Simulation summary

Crystal & Symmetry & Case & observed & Functional & V/N [Å^3/atom] \\
\hline
rutile SnO2 & P42/mnm & started as Pnnm & volume 11.92 Å³/atom (diffraction) & BLYP & 13.0 \\
LaS (lanthanum monosulphide) & P6$_{3}$/mmc & - & LaS (Fm-3m): volume 24.24 Å³/atom (diffraction) & r2SCAN meta-GGA & 26.3 \\